AlCoNiZr (F4̄3m) by DFT (r2SCAN) -> site moments (Co) 1.47 μB, site moments (Ni) 0.65 μB
C₆H₁₅ClN₄O₂ (P1) by r2SCAN+rVV10 shifted to the HSE06 gap -> refractive index at 589 nm (at 31° from b) 1.59, refractive index at 589 nm (nearly perpendicular to the ab plane) 1.66, refractive index at 589 nm (at 30° from a) 1.69
Br₈NbRbTl₂ (P2/m) by r2SCAN+rVV10 -> field gradient Vzz (Rb) -3.21 ×10²¹ V/m², field gradient's asymmetry (Rb) 0.31, quadrupole coupling size (Rb) 10.4 MHz, highest NQR line (Rb) 5.27 MHz, field gradient Vzz (Tl) 14.1 ×10²¹ V/m², field gradient's asymmetry (Tl) 0.81
cubic Br₆K₂Pt (Fm3̄m) by r2SCAN+rVV10 -> gap slope with pressure -116 meV/GPa, computed gap slope with log volume 2.32 eV, computed least direct gap slope with log volume 2.24 eV, hydrostatic bulk modulus 19.9 GPa [experimental value: bulk modulus = 15.2 GPa (Brillouin scattering / ultrasonics)]
AuHgI₆Rb₂ (C2/m) by r2SCAN+rVV10 -> magnetic moment 0.00 μB/atom
SrCuTeO5 (C2/c) by r2SCAN+U -> quadrupole coupling size (Cu) 109 MHz, highest NQR line (Cu) 54.5 MHz, field gradient Vzz (Te) 16.5 ×10²¹ V/m², field gradient's asymmetry (Te) 0.30
AgS₂Ta (P6₃/mmc) by DFT (r2SCAN) -> states at the Fermi level 0.14 per eV per atom
Cl₆K₂LiLu (Fm3̄m) by r2SCAN+rVV10 -> field gradient Vzz (K) 0.00 ×10²¹ V/m², field gradient Vzz (Li) 0.00 ×10²¹ V/m², field gradient Vzz (Lu) 0.00 ×10²¹ V/m², field gradient Vzz (Cl) 3.96 ×10²¹ V/m², field gradient's asymmetry (Cl) 0.00, quadrupole coupling size (Cl) 7.83 MHz
F₆MgRa₂ (I4/mmm) by r2SCAN with spin–orbit coupling -> valence spin splitting 0.00 meV, valence spin splitting coefficient α 0.00 eV Å, conduction spin splitting 0.00 meV, conduction spin splitting coefficient α 0.00 eV Å
L12 AlTi₃ (Pm3̄m) by DFT (r2SCAN) -> log moment slope with log volume 7.23, hydrostatic bulk modulus 108 GPa [experimental value: AlTi3 (P63/mmc): bulk modulus = 113 GPa]
O₆RhSbSr₂ (P2₁/c) by DFT (r2SCAN) -> computed least direct gap with spin-orbit coupling 0.79 eV
Br₇SSc₃ (P3m1) by r2SCAN+rVV10 -> electron effective mass 2.10 m_e
In₄SnSr (P6/mmm) by DFT (r2SCAN) -> formation energy -0.28 eV/atom
AlHfPdZn (F4̄3m) by DFT (r2SCAN) -> unscreened plasma energy of free electrons 5.40 eV, lowest plasmon 13.90 eV, interband onset 0.75 eV, plasmonic quality −ε1/ε2 at 633 nm 0.21, sunlight absorbed by an opaque piece 46 %, daylight through a 10 nm film 34 %
Ga₂Hf₆Zn (P6̄2m) by DFT (r2SCAN) -> mean Bader basin volume (Hf) 18.4 Å³, mean Bader basin volume (Zn) 20.6 Å³, mean Bader basin volume (Ga) 22.9 Å³
C₁₅H₁₈O₄S (P1̄) by r2SCAN+rVV10 -> electrons per atom (filled shells, C 2p) 2.8, band centre from the valence band top (filled shells, C 2p) -4.81 eV, electrons per atom (filled shells, H 1s) 0.7, band centre from the valence band top (filled shells, H 1s) -5.05 eV, electrons per atom (filled shells, O 2p) 4.5, band centre from the valence band top (filled shells, O 2p) -4.08 eV